DFT results

1. CaCd₅As₄ (space group P3̄m1): r2SCAN mass density 6.285 g/cm³, mean nearest-neighbor separation 2.779 angstrom, cell length a 4.385 angstrom, unit-cell edge length c 14.31 angstrom, avg. 1NN shell distance (Cd site) 2.819 angstrom
2. Ca₇Sb₃O₂ (space group I4/mmm): PBEsol formation energy -1.7 eV per atom
3. CIN (space group Pmmn): optB88-vdW electron effective mass m* 2.26 m0
4. Au₈AgPb₂ (space group C2/m): PET-OMAD-S (machine-learned potential) polycrystalline shear modulus in the Voigt-Reuss-Hill approximation 12.78 GPa, Hill-averaged Young's modulus 36.67 GPa, Poisson's ratio (Hill) 0.435, longitudinal acoustic velocity (polycrystalline average) 2.615 km/s, transverse wave speed c_T in a polycrystalline solid 0.889 km/s, Debye temperature from elastic wave velocities 111.7 K
5. rock-salt indium monoarsenide (space group Fm3̄m): HSEsol volume per atom 22 Å^3/atom [measured: InAs (F-43m): volume = 27.79 Å³/atom (diffraction)]
6. Ta2SnO6 (space group C2/c), at 5 GPa: PBEsol hole effective mass m_h* harmonically averaged over directions 1.046 m0
7. Cd₆S₂SeTe₃ (space group Cm), -1% equibiaxial strain in (001): PBEsol strain energy per atom 1.091 meV/atom, half-trace of the in-plane stress tensor (compression negative) -0.571 GPa
8. NbMn₈Fe₃ (space group P3m1): N12 electronic density of states near the Fermi level (within about 0.4 eV) 1.395 states/eV per atom, DOS spin polarization near E_F -3.65 %, max. atomic spin moment m_s 1.739 μB
9. Cu₂SiSe₄ (space group I4̄2m): HSE06 (remark: doubtful: it includes the strain energy of another functional's geometry) formation energy -0.2 eV per atom
10. Ba₄Ni (space group Fdd2), +2% equibiaxial strain in (001): PET-OMat-S (machine-learned potential) volume per atom 53 Å^3/atom
11. Ti₃SnO (space group Pm3̄m): optB88-vdW (remark: doubtful: it includes the strain energy of another functional's geometry) formation energy -1.3 eV per atom
12. MnFe3Ni12 (space group P4/mmm), on the lattice of MnPd3Ni12: r2SCAN+rVV10 net magnetic moment μ 1.4 μ_B/atom
13. CrAu5 (space group C2/m): PBEsol volume per atom 17 Å^3/atom
14. SnNi₅ (space group P6̄2m): PBEsol formation energy -0.1 eV per atom
15. Ag2In2GaSn3 (space group C222), +2% biaxial strain in the (100) plane, other dimensions held: v2-sregTM theoretical electronic band gap 0.0 eV
16. LuCuAl₄Ge₂ (space group R3̄m): r2SCAN electronic density of states near the Fermi level (within about 0.2 eV) 0.144 states/eV per atom